Simulation summary

GGA-PBEsol gives PbZnSSe [P4/mmm] (remark: without LO-TO splitting) a highest phonon wavenumber at q = 0 (without LO–TO splitting) of 184 1/cm.
EAM (force field) gives Fe3CoPtNi [P4mm] (remark: doubtful: it relaxed to a cell whose proportions differ from the given one's by over 8%; without LO-TO splitting) a highest phonon wavenumber at q = 0 (without LO–TO splitting) of 284 1/cm.
Experimentally, SiO2 (P41212) has a highest zone-centre phonon of 1196 cm⁻¹ (powder, infrared spectroscopy). GGA-PBEsol gives alpha-cristobalite silica [P41212] (remark: without LO-TO splitting) a highest phonon wavenumber at q = 0 (without LO–TO splitting) of 1184 1/cm.
SevenNet-0 (machine-learned potential) predicts that HfMo3N4 [P2/m] (remark: without LO-TO splitting) has a highest phonon wavenumber at q = 0 (without LO–TO splitting) of 657 1/cm.